DFT results

orthorhombic Cs2NO3Br (Pnma) by DD-r2SCANH with spin-orbit coupling → computed band-gap energy 6.96 eV
tetragonal Al2Ga2Au3CuTe8 (P-4) by DFT-HSE06 → computed band-gap energy 0.92 eV
orthorhombic calcium rhenium carbide Ca2ReC2 (Pnma) by DFT-PBEsol → computed band-gap energy 0.00 eV
orthorhombic InSbSeS2 (Pnma) by DFT-HSE06 → computed band-gap energy 1.80 eV
orthorhombic KGeSb (Pnma) by DFT-HSE06 → computed band-gap energy 1.64 eV
orthorhombic SbBrF2 (Pca21) by r2SCAN+D4 → computed band-gap energy 4.24 eV
CaTa6O12 (Imm2) by DFT-r2SCAN → computed band-gap energy 0.00 eV
tetragonal niobium silicide Nb3Si (I-4) by DFT-r2SCAN → computed band-gap energy 0.00 eV [observed: Nb3Si (phase not stated): band gap 0 eV (a metal, no gap)]
monoclinic InZn2OF5 (P21) by DD-r2SCANH with spin-orbit coupling → computed band-gap energy 5.56 eV
rhombohedral cadmium telluride CdTe (R3m) by HSE06+D3 → computed band-gap energy 1.70 eV [observed: CdTe (zincblende, F-43m): band gap 1.56 eV (300 K)]
monoclinic lanthanum nickel tantalum oxide La3Ni2TaO9 (P21/c) by r2SCAN+U → computed band-gap energy 3.82 eV
rhombohedral Co2Si3Se3 (R-3) by DFT-HSE06 → computed band-gap energy 1.32 eV
triclinic OsN3F2 (P-1) by DD-r2SCANH with spin-orbit coupling → computed band-gap energy 4.55 eV
trigonal GeO2 (P-31m) by DFT-HSE06 → computed band-gap energy 3.21 eV [observed: GeO2 (rutile, P42/mnm): band gap 4.6 eV (single crystal, spectroscopic ellipsometry)]
orthorhombic lanthanum tungsten oxide La2W3O12 (Pbcn) by r2SCAN0 → computed band-gap energy 7.44 eV
NaInO2 (R-3m) by DFT-HSE06 → computed band-gap energy 3.59 eV [observed: band gap 3.9 eV (powder)]
monoclinic mercury tin fluoride Hg3SnF6 (C2/m) by B3LYP → computed band-gap energy 3.47 eV
orthorhombic thallium silver manganese telluride TlAgMn3Te4 (Ima2) by DFT-HSE06 → computed band-gap energy 1.89 eV
rhombohedral ordered Hf0.5Ti0.5SnO3 (R3) by DD-RSH-CAM with spin-orbit coupling → computed band-gap energy 3.35 eV
rhombohedral indium gallium bismuth antimonide InGa3BiSb3 (R3m) by DFT-r2SCAN → computed band-gap energy 0.00 eV
tetragonal Lu2SrH4O2 (I4/mmm) by DFT-HSE06 → computed band-gap energy 1.22 eV
orthorhombic ordered ScTa0.25Nb0.75O4 (Pmm2) by DD-RSH-CAM with spin-orbit coupling → computed band-gap energy 5.13 eV
KAgS (Cmcm) by r2SCAN+rVV10 → computed band-gap energy 1.99 eV
CsAgSe (Cmcm) by DFT-HSE06 → computed band-gap energy 2.63 eV